Computed values

Formula, Symmetry, Case, experiment, Method, Remark, Result
La4Zr4BiPb3, I4mm, -, -, DFT-HSE06, -, density of states within about 0.4 eV of the Fermi energy 0.832 states/eV per atom; energy relative to the composition-weighted average of LaZrBi and LaZrPb in their P4/nmm forms -2.677 meV/atom
S2Te5Zn7, R3m, -, -, DFT (LDA), -, calculated bandgap 0.29 eV
BiPO4 (bismuth phosphate), Cmcm, -, BiPO4 (P21/c): highest zone-centre phonon = 1076 cm⁻¹ (FTIR of powder), DFT-r2SCAN, without LO-TO splitting, highest-frequency Γ mode without LO–TO splitting 1051 cm⁻¹
SiCl4 (silicon tetrachloride), I-42m, -, -, DFT (LDA), -, average volume per atom 24.6 Å^3/atom
Br3ClKOV, P1, -0.75% isotropic strain within the (001) plane, -, DFT-PBEsol, doubtful, average electronic part of the relative permittivity 5.135; long-wavelength index of refraction (isotropic average) 2.266
Ir2RuW, P4/mmm, constrained to the WRuNi2 lattice, -, HISS, -, density of states within about 0.2 eV of the Fermi energy 0.244 states/eV per atom; Fermi velocity averaged over the Fermi surface 8.745 10⁵ m/s
eta-manganese(II) nitride, -, "-2.4% [001] uniaxial strain, lateral dimensions fixed", -, DFT-r2SCAN, -, net magnetization 0.00 μB per atom
GaNi4Ti, C2/m, -, -, DFT-PBEsol, "doubtful: the average over energy may be far from the value at the Fermi level itself, and can even change the other way", density of states within about 0.4 eV of the Fermi energy 0.696 states/eV per atom
CGe2Si2Ta, Imm2, -, -, PET-MAD-S 1.6 (machine-learned potential), -, softest optical mode frequency at q = 0 (negative if unstable) 76.00 cm⁻¹
HfSi2TaW2, Fmm2, -, -, OFR2, -, average volume per atom 15.5 Å^3/atom
Cu2MgSe3SnTe, Cm, -, -, DFT-r2SCAN, without LO-TO splitting, highest-frequency Γ mode without LO–TO splitting 289 cm⁻¹
Rb2LiMoF6, Fm-3m, -, -, DFT-PBEsol, -, average volume per atom 14.3 Å^3/atom
GaSbSn, P-3m1, +1.5% [1-100] uniaxial strain, -, DFT-r2SCAN, without LO-TO splitting, highest-frequency Γ mode without LO–TO splitting 244 cm⁻¹
AgCa2, I4/mmm, -, -, DFT-PBEsol, -, density of states within about 0.2 eV of the Fermi energy 0.846 states/eV per atom; Fermi velocity averaged over the Fermi surface 4.340 10⁵ m/s; Hill-averaged shear modulus G_H 14.37 GPa; Young's modulus E in the Hill approximation 36.99 GPa; C11 49.95 GPa; C12 19.43 GPa
AlGaO3, R3m, -, "AlGaO3 (alloy, R-3c): band gap = 6.45 eV (film, XPS energy-loss onset)", HSE06+D3(BJ), -, calculated bandgap 3.61 eV
Ca3NbO8V, Cm, -, -, PET-OMat-S (machine-learned potential), -, average volume per atom 14.6 Å^3/atom
Sr2CaO3, P-3m1, -0.5% biaxial strain in the (0001) plane, -, PET-OMat-S (machine-learned potential), -, softest optical mode frequency at q = 0 (negative if unstable) 94.47 cm⁻¹; average κ_L at 300 K 6.365 W/m·K; lattice thermal conductivity perpendicular to the c axis at 300 K 6.180 W/m·K; lattice thermal conductivity in the c direction at 300 K 6.735 W/m·K; Tr(κ_L)/3 at 300 K with zero isotopic mass variance 6.386 W/m·K
Ni4OSe3, I-42m, -, -, DFT-r2SCAN, doubtful: the cell and its end members may not have kept one structure, energy relative to the composition-weighted average of NiO and NiSe in their P42/mmc forms 148.2 meV/atom
ZrN, P-62m, -, -, DFT-PBEsol, -, softest optical mode frequency at q = 0 (negative if unstable) 145.9 cm⁻¹
AgIn2Sc, Fm-3m, -, -, DFT (LDA), -, v_L (polycrystal) 3.777 km/s; polycrystalline shear wave velocity 1.699 km/s; Debye temperature from elastic wave velocities 211.4 K
L10 MnPd, -, -2.25% [110] uniaxial strain, unstrained MnPd (P4/mmm): volume = 14.84 Å³/atom (diffraction), PET-OMat-S (machine-learned potential), doubtful: it relaxed to a cell whose proportions differ from the given one's by over 8%, average volume per atom 15.2 Å^3/atom
O9Si4Sn, C2, -, -, HISS, -, average volume per atom 11.0 Å^3/atom
Al2Ru5, R-3m, -, -, DFT-PBEsol, -, density of states within about 0.2 eV of the Fermi energy 0.910 states/eV per atom; DOS spin polarization near E_F -4.42 %; C11 396.0 GPa; C12 203.2 GPa; C13 152.5 GPa; C33 441.4 GPa
RbICl2 (rubidium dichloroiodide), P63/mmc, -, -, DFT-r2SCAN, without LO-TO splitting, highest-frequency Γ mode without LO–TO splitting 278 cm⁻¹